Computed values

Within r2SCAN meta-GGA, SnBaS2 [P2_1/c, #14] is found to have a calculated energy band gap of 1.9 eV. Experiment gives it a band gap of 2.4 eV (monoclinic).

Within DFT (PBEsol), a (100)-oriented surface of Co2GeSi [P2_1, #4] (thickness t = 8.9 Å) is found to have a calculated energy band gap of 0.0 eV.

SnZrHf2Si4O16 [P-4m2, #115] was studied in PBE0, where its calculated energy band gap equals 5.8 eV.

Within PBE0@PBE, SiSnO4 [Cmmm, #65] is found to have a calculated energy band gap of 4.4 eV.

A (100)-oriented surface of TiSiGe [C2/m, #12] (thickness t = 6.9 Å) was studied in r2SCAN meta-GGA, where its calculated energy band gap equals 0.0 eV.

Al2PSb [R3m, #160] was studied in HSE06@PBE, where its calculated energy band gap equals 1.1 eV.

Within DFT (PBE), the (11-20) surface of Cd3S2Se [P3m1] (6.4 Å film) is found to have a calculated energy band gap of 1.6 eV.

A (0001)-oriented surface of β-Si3N4 (thickness t = 5.9 Å) was studied in HSE06@PBE, where its calculated energy band gap equals 3.6 eV. When bulk Si3N4 (amorphous) is measured, the band gap is 5.0 eV (approximate value).

The (010) surface of fergusonite LaNbO4 [C2/c] (17.1 Å film) was studied in HSE06@PBE, where its calculated energy band gap equals 5.5 eV. Measurements on bulk LaNbO4 (monoclinic fergusonite, C2/c) find a band gap of 4.35 eV (powder, UV-vis diffuse reflectance).

A (001)-oriented surface of WSBr [F-43m, #216] (thickness t = 15.1 Å) was studied in DFT-LDA, where its calculated energy band gap equals 0.5 eV.

Within DFT (PBE), CuRbTe [P4/nmm, #129] is found to have a calculated energy band gap of 0.5 eV.

AlInCu2O4 [P-3m1, #164] was studied in DFT (PBE), where its calculated energy band gap equals 0.6 eV.

Within GLLB-SC, a sheet of SnO2 [P63mc] (1 layer) is found to have a calculated energy band gap of 5.5 eV. Measurements on bulk SnO2 (tetragonal, P42/mnm) find a band gap of 3.6 eV.

Within DFT (PBE), a (110)-oriented surface of AgSe [F-43m, #216] (thickness t = 10.5 Å) is found to have a calculated energy band gap of 0.0 eV.

Within revPBE, the (10-10) surface of wurtzite CdS [P63mc] (10.9 Å film) is found to have a calculated energy band gap of 1.6 eV. Measurements on bulk CdS (P63mc) find a band gap of 2.42 eV.

Within DFT (PBE), the (010) surface of MoMn [Cmmm] (8.5 Å film) is found to have a calculated energy band gap of 0.0 eV.

AgTl [Pm-3m, #221] was studied in PBE+D3(BJ), where its calculated energy band gap equals 0.0 eV.

A (010)-oriented surface of AlGaInP3 [Cm, #8] (thickness t = 7.9 Å) was studied in HSE06@PBE, where its calculated energy band gap equals 2.1 eV.

A (11-20)-oriented surface of ZnCdSe2 [R3m, #160] (thickness t = 4.1 Å) was studied in revPBE, where its calculated energy band gap equals 2.5 eV. Measurements on bulk ZnCdSe2 (alloy, F-43m) find a band gap of 2.1 eV (experimental value quoted from Adachi's 2009 compilation).

Within r2SCAN meta-GGA, Cu8Ag4NiCo3 [P3m1, #156] is found to have a calculated energy band gap of 0.0 eV.

The (11-20) surface of Cd5S3Se2 [R-3m] (5.9 Å film) was studied in r2SCAN+D4, where its calculated energy band gap equals 0.0 eV.

A (11-20)-oriented surface of BeNaAs [P6_3/mmc, #194] (thickness t = 7.6 Å) was studied in HSEsol, where its calculated energy band gap equals 2.3 eV.

A (100)-oriented surface of GeSiN2O [P2_1, #4] (thickness t = 9.6 Å) was studied in PW91, where its calculated energy band gap equals 2.9 eV.

A (110)-oriented surface of cubic GaP (thickness t = 5.8 Å) was studied in PBEsol+D3(BJ), where its calculated energy band gap equals 0.3 eV. In experiments on GaP (F-43m), the band gap is 2.3 eV (p-type).

Within HSEsol, a two-dimensional (2D) nanosheet of HfSSe is found to have a calculated energy band gap of 1.4 eV.

A (100)-oriented surface of Si2CN4 [Aea2, #41] (thickness t = 8.3 Å) was studied in DFT (PBE), where its calculated energy band gap equals 3.6 eV.

A (11-20)-oriented surface of Zn3MgO4 [P3m1, #156] (thickness t = 4.9 Å) was studied in DFT (PBE), where its calculated energy band gap equals 1.9 eV. When Mg0.25Zn0.75O (alloy, wurtzite, P63mc) is measured, the band gap is 3.8 eV (film, 300 K, optical absorption).

Within GW (G₀W₀@PBE), Li4Se3S [P3m1] is found to have a calculated energy band gap of 1.3 eV.

ZnF2 [P6_222, #180] was studied in HSE06@PBE, where its calculated energy band gap equals 6.7 eV. Experimentally, ZnF2 (P42/mnm) has a band gap of 7.0 eV.

Within HSE06@PBE, a (010)-oriented surface of BaSeO3 [P2_1/m, #11] (thickness t = 8.5 Å) is found to have a calculated energy band gap of 5.0 eV.

HfTiCN [R-3m, #166] was studied in DFT (PBEsol), where its calculated energy band gap equals 0.0 eV.

ZnCoOS [P3m1, #156] was studied in DFT (PBEsol), where its calculated energy band gap equals 0.0 eV.